DFT results

Within DFT (PBE), SbAlP$_2$ [P-4m2] is found to have a lowest zone-centre optic mode frequency (negative when imaginary) of 71.64 cm^-1.

Within r2SCAN meta-GGA, LiOsO$_3$ [R-3c] (under biaxial strain of -3% in the (0001) plane) is found to have a lattice parameter a of 4.938 Å, a lattice parameter c of 13.54 Å, a ρ$_{calc}$ of 8.543 g cm⁻³, an average nearest-neighbor distance ⟨d$_{NN}$⟩ of 1.851 Å, a d$_{min}$(Li–first shell) of 1.833 Å and a distance from Li to its farthest first-shell neighbor of 1.833 Å. When unstrained LiOsO3 (R-3c) is measured, a = 5.064, c = 13.211 Å (300 K, neutron powder diffraction).

Within r2SCAN meta-GGA, Cd2STe [Cm] is found to have a calculated electronic band gap of 0.58 eV.

NbAg$_2$ [I4/mmm] (under 9 GPa) was studied in DFT (PBEsol), where its cell volume per atom equals 15.9 Å³/atom.